Simulation summary

We ran DFT (r2SCAN) on LiCoPO4 (C2/c) and found that its computed widest DOS gap near the Fermi level E_F is 1.345 eV and its computed highest occupied to lowest unoccupied eigenvalue gap is 1.345 eV. As measured, LiCoPO4 (Pnma) has an optical gap of 4.6 eV (powder, main absorption edge in diffuse reflectance).
When neutral antisite B on the S sublattice (B_S) (site 3 of 5) in Sr2B2S5 (P1) (36-site supercell, all Δμ = 0 relative to the elemental phases) is calculated with DFT (r2SCAN), the formation energy is 5.54 eV.
When a neutral Br vacancy (V_Br) in HgC4N2H4Br2 (C2/m) (26-site supercell, all Δμ = 0 relative to the elemental phases) is calculated with SevenNet-0+D3(BJ) (machine-learned potential) (remark: doubtful: it relaxed to a cell whose proportions differ from the given one's by over 8%), the formation energy is 1.11 eV.
We ran DFT (LDA) on a neutral Ta vacancy (site 1 of 2) in HfTa2NbC4 (Pmm2) (32-atom cell, from the pure elements) (remark: doubtful: it includes the strain energy of another functional's geometry) and found that its formation energy is 5.77 eV.